compound  symmetry  case  experiment  theory  result
Cd2STe  P3m1  +3% biaxial strain in the (0001) plane  -  PET-OMat-S (machine-learned potential)  volume per atom 32.2 Å³ per atom
tetragonal CuMnAs  P4/nmm  -  CuMnAs (tetragonal Cu2Sb type, P4/nmm): ordered moment = 3.6 μB (film, for Mn, 300 K, neutron diffraction)  LDA  electronic density of states near the Fermi level (within about 0.2 eV) 0.316 states/eV per atom; maximum site-projected spin moment 3.110 μB
MgCdPI  P3m1  -  -  GW (G₀W₀@PBE)  theoretical min. direct gap 1.129 eV
BaPb$_{2}$As$_{2}$O$_{8}$  P1  +2% biaxial strain in the (010) plane, other dimensions held  -  RPBE  theoretical energy gap 3.37 eV
ZrVWC$_{2}$  R3m  -1.2% biaxial strain in the (0001) plane  -  TPSS  electronic density of states near the Fermi level (within about 0.2 eV) 0.358 states/eV per atom
Sc$_{4}$ZnPb  P$\bar{6}$m2  -  -  LDA  electronic density of states near the Fermi level (within about 0.2 eV) 1.409 states/eV per atom
gallium telluride  R3m  -  -  PBE+D3(BJ)  lowest zone-center optical phonon frequency (negative if imaginary) 44.48 cm-1
SnSiS4  P-4m2  -  -  PBE+D3(BJ)  C33 26.45 GPa; C44 12.02 GPa; VRH Poisson's ratio 0.269